Crystal & Space group & Case & Functional & Remark & Result & measured \\
\hline
chalcopyrite CdSnP2 & I-42d & wavelength: 670, thickness: 2000, diameter: 20, bias: 3, gap: HSE06, bands: semilocal & a photodiode's simulation (drift-diffusion, with HSE06's gap and AMSET on r2SCAN's bands) & - & photodiode 3 dB bandwidth 39.93 GHz; QE (λ = 670 nm) 100 %; bandwidth × quantum efficiency 39.93 GHz; saturation photocurrent density 3586.8 A/cm² & - \\
Ni3PdSi4 & Pm & - & DFT (r2SCAN) & - & ρ 6.48 g/cc; energy relative to competing phases 33 meV/atom; E_coh 5.05 eV/atom; N(E_F) 0.26 per eV per atom & - \\
CdGaSSb & #31 & temperature: 300 & DFT (r2SCAN) & - & r2SCAN BTE lattice thermal conductivity along c at room temperature 8.77 W/m·K & - \\
Al2Pd2Sr & #139 & wavelength: 633, thickness: 10 & PBEsol, for the best-conducting or the mean polarisation & above a zero of ε1 at 3.92 eV that is too damped to count & lowest plasmon resonance energy (max-conductivity or avg. polarization) 12.58 eV & - \\
Ru2SnTi & #139 & - & hybrid DFT (HSE06) & - & calculated E_g (direct) 1.03 eV & - \\
Cu2GaAlO4 & R-3m & - & DFT (r2SCAN) & - & net magnetic moment μ 0.0 μB per atom & - \\
aluminum antimonide & #55 & (061) facet & r2SCAN+rVV10 & - & surface energy γ 0.7 J/m^2 & - \\
Ge2O6Sn & #150 & - & TASK & - & calculated TASK band gap indirectness (E_dir − E_g) 0.00 eV & - \\
ScTaBe7 & R-3m & - & DFT (r2SCAN) & - & highest Γ-point phonon frequency without LO–TO splitting 684 cm-1; lowest optical phonon frequency 129 cm-1; phonon ω_rms 447 cm-1 & - \\
COTi2 & #166 & spin-orbit: if heavy & anisotropic Eliashberg theory in r2SCAN & - & T_c (anisotropic Eliashberg, r2SCAN, any SOC correction included) 1.5 K & - \\
O7Ti3Zn & #146 & (14-50) facet & DFT (r2SCAN) & - & surface energy γ 1.2 J/m^2 & - \\
tellurium dioxide & #164 & - & DFT (r2SCAN) & - & cell volume per atom 16 Å³ per atom & TeO2 (P41212): volume = 14.70 Å³/atom (diffraction) \\
AlO4W & #12 & - & r2SCAN+U & - & cell volume per atom 10 Å³ per atom & volume = 9.78 Å³/atom (diffraction) \\
FNa5Nd4O16Si4 & #82 & - & DFT (r2SCAN) & - & bulk modulus K 101 GPa & - \\
Sr2MgTeO6 & R-3m & - & r2SCAN, averaged at 300 K, over all directions & - & direction-averaged hole mass 2.35 m₀ & - \\
GaGeIr2 & #31 & gap: HSE06 & PBEsol, with independent particles & - & thickness for OD 3 at 193 nm 47 nm; thin-film refractive index (n) at λ = 193 nm 2.17; imaginary part of the film's refractive index at 193 nm 2.21 & - \\
Sc2S3 & Immm & - & DFT (r2SCAN) & - & bulk modulus K 64 GPa & - \\
Ge5Nb19 & #10 & (101) facet & DFT (r2SCAN) & - & surface energy γ 2.2 J/m^2 & - \\
AlHg2KTe4 & #23 & (001) facet & DFT (r2SCAN) & - & surface energy γ 0.1 J/m^2 & - \\
AlAs3O12TiTl2 & #198 & - & DFT (r2SCAN) & - & enthalpy of formation -1.9 eV/atom & - \\
As2O9Sb2Tl2 & #14 & - & DFT (r2SCAN) & - & modulus of elasticity in shear 11 GPa; tensile modulus 26 GPa & - \\
CdHgZn & #15 & - & r2SCAN+rVV10 & - & transport spin polarisation P_t (negative for minority spin) 0.00 %; root-mean-square Fermi speed ⟨v_F²⟩^(1/2) 10.87 10⁵ m/s; min. plasma freq. over all directions 6.12 eV; ρλ figure of merit 12.3 10⁻¹⁶ Ω m²; resistivity × electron MFP, best axis 11.3 10⁻¹⁶ Ω m²; ρλ along the worst axis 14.7 10⁻¹⁶ Ω m² & - \\
C6Ca11Si6 & #14 & - & hybrid DFT (HSE06) & - & ρ 2.27 g/cc; energy relative to competing phases 106 meV/atom & - \\
antimony(III) sulfide & #166 & - & DFT (r2SCAN) & - & r2SCAN electronic dielectric constant 15.45 & Sb2S3 (Pnma): electronic permittivity = 9.5 (along c, 320 K, infrared reflectance) \\